DFT results

PET-OMAD-S (machine-learned potential) gives Mg substituting for Pb in Ga4PbSi [R3m] (1 in 4) a substitution energy of -0.34 eV.
PBEsol predicts that β-Si3N4 [P63/m] has a calculated widest gap in the density of states around E_F of 4.173 eV and a calculated energy separation between the highest filled and lowest empty states of 4.173 eV. Experimentally, Si3N4 (amorphous) has a band gap of 5.0 eV (approximate value).
WC gives zinc-blende cadmium monoxide a mean atomic volume of 16.2 Å³ per atom. In experiments on CdO (Fm-3m), the volume is 12.95 Å³/atom (diffraction).
PBE+D3(BJ) gives the Ga2InPAs2 (100) surface [I-4m2] (film thickness 4.0 Å) an IP of 4.87 eV.